crystal & space group & system & functional & remark & result & expt. \\
\hline
Ni5B2 & Cmmm & spins ferromagnetic & HISS & doubtful: the cell isn't fully relaxed & computed energy band gap 0.0 eV & - \\
Ge4 Pd3 Ru1 & Pm, no. 6 & - & r2SCAN meta-GGA & - & atomic volume 16 Å^3/atom & - \\
C5 Ge1 Si4 Sn2 & Pmm2, no. 25 & - & DFT (PBEsol) & - & atomic volume 13 Å^3/atom & - \\
Be1 Ge1 P4 Sn1 Zn1 & Aem2, no. 39 & - & r2SCAN meta-GGA & - & heat of formation -0.2 eV per atom & - \\
C$_{6}$H$_{4}$Br$_{2}$O$_{2}$Se & Pc, no. 7 & - & r²SCAN+D3(BJ) & - & atomic volume 14 Å^3/atom & volume 13.96 Å³/atom (120 K, diffraction) \\
Au1 K1 S2 & Cmcm, no. 63 & - & DFT (PBEsol) & - & directional harmonic mean hole mass ⟨1/m$_{h}$*⟩⁻¹ 1.191 m₀ & - \\
Ge1 Hf3 Si3 Zr1 & Pm, no. 6 & - & SG4 & - & mean density of states in a window of roughly ±0.2 eV centred on E$_{F}$ 0.272 states/eV per atom & - \\
Fe1 Ni4 Pd3 & I4/mmm, no. 139 & - & r2SCAN meta-GGA & - & stiffness matrix element C13 163.1 GPa; stiffness matrix element C33 255.3 GPa; stiffness matrix element C44 116.6 GPa; maximum site-projected spin moment 3.333 μ_B; orbital magnetic moment μ$_{L}$ of the most magnetic species 0.055 μ_B; VRH Poisson's ratio 0.312 & - \\
Au1 Na1 Te2 & C2/m, no. 12 & - & r2SCAN meta-GGA & - & mean density of states in a window of roughly ±0.2 eV centred on E$_{F}$ 0.154 states/eV per atom; Fermi velocity averaged over the Fermi surface 8.740 10⁵ m/s & - \\
Fe3TlCd2 & P4/mmm & - & DFT-LDA & - & atomic volume 15 Å^3/atom & - \\
C1 N2 Nb2 V1 & P$\bar{3}$m1, no. 164 & - & TPSS & - & atomic volume 10 Å^3/atom & - \\
C14H20MnN2O10 & P-1 & - & rVV10 & - & K$_{0}$ 21 GPa & - \\
Al2 S11 Si4 & P$\bar{1}$, no. 2 & - & HSE06+D3 & - & electron effective mass 1.38 m₀ & - \\
double perovskite strontium aluminum tantalate & - & - & DFT (PBEsol) & - & heat of formation -3.1 eV per atom & - \\
Al1 La2 Pd4 Pt2 & C2/m, no. 12 & +2.4% axial strain in the [001] direction & r2SCAN meta-GGA & - & atomic volume 19 Å^3/atom & - \\
Sr2CuSeO6 & I4/m & on the lattice of Sr2CuTeO6 & DFT-LDA & doubtful: the run may have ended in a false, metastable or unconverged electronic or spin state & maximum site-projected spin moment 0.000 μ_B & - \\
Sn & R-3m & - & DFT (PBEsol) & - & atomic volume 26 Å^3/atom & Sn (I41/amd): volume 27.06 Å³/atom (298 K, diffraction) \\
Ge2 In1 O7 Sc1 & C2, no. 5 & C2 ordered phase, 33% dissimilar pairs & HSE06 hybrid DFT & doubtful: this method may have relaxed the cell to another structure than the given one & ΔE relative to the C2 ordered structure (100% unlike pairs) 1.399 meV/atom & - \\
L12 Ni$_{3}$Sn & - & ε$_{biax}$ = +1% in the (001) plane, all other strains zero & PBEsol+SOC & doubtful: the average over energy may be far from the value at the Fermi level itself, and can even change the other way & mean density of states in a window of roughly ±0.2 eV centred on E$_{F}$ 0.721 states/eV per atom & - \\
Rb2ZnCdAs2 & P-4m2 & - & HSE06 hybrid DFT & - & computed E$_{g}$ (direct) 0.730 eV & - \\
Ag6 Hf1 Mg3 Ti2 & Cmmm, no. 65 & -2% axial strain in the [100] direction & MACE-MPA-0 (machine-learned potential) & doubtful: it relaxed to a cell whose proportions differ from the given one's by over 8% & E$_{strained}$ − E$_{unstrained}$ 1.457 meV/atom; uniaxial tensile stress (negative in compression) -1.219 GPa & - \\
cadmium dibromide (CdBr$_{2}$) & - & atomically thin sheet, +2% in-plane uniaxial strain perpendicular to the shortest lattice vector, other dimensions fixed & DFT (PBEsol) & - & computed energy band gap 3.3 eV & - \\
NbSe2 & P63mc & -0.5% uniaxial strain along [11-20] & rev-vdW-DF2 & - & mean density of states in a window of roughly ±0.4 eV centred on E$_{F}$ 0.742 states/eV per atom; E$_{strained}$ − E$_{unstrained}$ 0.236 meV/atom; uniaxial tensile stress (negative in compression) -0.640 GPa & - \\
As1 Au1 Te1 & C2/c, no. 15 & - & HSE06 hybrid DFT & - & heat of formation -0.1 eV per atom & - \\
C$_{2}$H$_{2}$Cl$_{4}$ & P2$_{1}$/c, no. 14 & P = 2 GPa & MN12-SX & - & computed energy band gap 6.6 eV & - \\
Au9Li & Pmmm & - & r2SCAN meta-GGA & - & atomic volume 17 Å^3/atom & - \\
Co7SnAl4 & P-3m1 & - & r2SCAN meta-GGA & doubtful & atomic volume 12 Å^3/atom & - \\
ordered MnSe$_{0.5}$Te$_{0.5}$ & Pmmn, no. 59 & - & WC & not the ground state & mean density of states in a window of roughly ±0.2 eV centred on E$_{F}$ 0.545 states/eV per atom; degree of spin polarisation around E$_{F}$ -12.10 %; maximum site-projected spin moment 4.146 μ_B & - \\
ordered Mo$_{0.5}$W$_{0.5}$Si$_{2}$ & P4/nmm, no. 129 & - & PBEsol+DMFT & - & largest persistent d-electron local moment in the paramagnet 0.000 μ_B; maximum short-time (τ = 0) d-shell moment 1.663 μ_B; quasiparticle mass enhancement factor m*/m$_{b}$ 1.029 & - \\
potassium ytterbium selenide (KYbSe$_{2}$) & P6$_{3}$/mmc, no. 194 & - & PET-OMat-S (machine-learned potential) & - & arithmetic mean of the Voigt and Reuss shear moduli 23.88 GPa; Hill-averaged Young's modulus 58.96 GPa; stiffness matrix element C11 74.62 GPa; stiffness matrix element C12 22.40 GPa; stiffness matrix element C13 18.83 GPa; stiffness matrix element C33 64.64 GPa & - \\
Li1 Nb1 Pt2 & P4/mmm, no. 123 & +1% isotropic strain within the (001) plane & BEEF-vdW & - & mean density of states in a window of roughly ±0.2 eV centred on E$_{F}$ 0.647 states/eV per atom; Fermi velocity averaged over the Fermi surface 5.083 10⁵ m/s; E$_{strained}$ − E$_{unstrained}$ 1.895 meV/atom; mean in-plane stress (negative in compression) 1.613 GPa & - \\
Ag1 Al1 Ir1 Nb1 & P4$_{2}$/mmc, no. 131 & - & OFR2 & - & reflectivity at 589 nm 47.59 %; refractive index at 589 nm 3.235; extinction coefficient k at 589 nm 2.599; refractive index at 193 nm 1.736; extinction coefficient k at 193 nm 2.505 & - \\